GGA-PBEsol gives La$_{3}$Ge (I4/mmm) (lattice fixed to that of La$_{3}$Sn) a density of states within about 0.2 eV of the Fermi level of 1.275 states/eV per atom, a mean Fermi velocity of 3.742 10⁵ m/s, a Drude plasma energy (mean over directions) of 4.513 eV, a Drude plasma energy (in the basal plane) of 4.653 eV, a resistivity times mean free path, ρλ (mean over directions) of 11.03 10⁻¹⁶ Ω m² and a resistivity times mean free path, ρλ (in the basal plane) of 10.20 10⁻¹⁶ Ω m². LDA gives B$_{5}$P$_{2}$AsBi$_{2}$ (C2) a calculated band gap of 1.0 eV. GGA-PBEsol gives Fe$_{5}$Ru (C2/m) a volume of 12 Å³ per atom. LDA predicts that Ta$_{2}$Li (P2$_{1}$/m) (P = 20 GPa) has a density of states within about 0.2 eV of the Fermi level of 0.759 states/eV per atom. HSE gives chalcopyrite zinc tin arsenide (I$\bar{4}$2d) (-2.4% uniaxial deformation along [001]) a volume of 25 Å³ per atom. As measured, unstrained ZnSnAs2 (I-42d) has a volume of 25.04 Å³/atom (diffraction). HSE gives BeInAlTeSe$_{3}$ (P1) (P = 3 GPa) a calculated smallest direct gap of 2.285 eV. r2SCAN+D3(BJ)+SOC gives MoReS$_{3}$Se (P3m1) a density of states within about 0.2 eV of the Fermi level of 0.477 states/eV per atom. GGA-PBEsol predicts that OsRuFe2P8 (C2/m) (+2% uniaxial strain along [001]) has a volume of 14 Å³ per atom. GGA-PBEsol gives RbMgAsBr$_{3}$Cl$_{3}$ (P1) a mean electronic relative permittivity of 3.413 and a long-wavelength refractive index (mean over directions) of 1.847. SevenNet-0 (machine-learned potential) gives Hf$_{2}$VTiN$_{4}$ (Pmm2) a volume of 11 Å³ per atom. r²SCAN predicts that BaZnIn (C2/m) has a volume of 29 Å³ per atom. HSE predicts that PdGaAl (F$\bar{4}$3m) has an energy of formation of -0.6 eV per atom.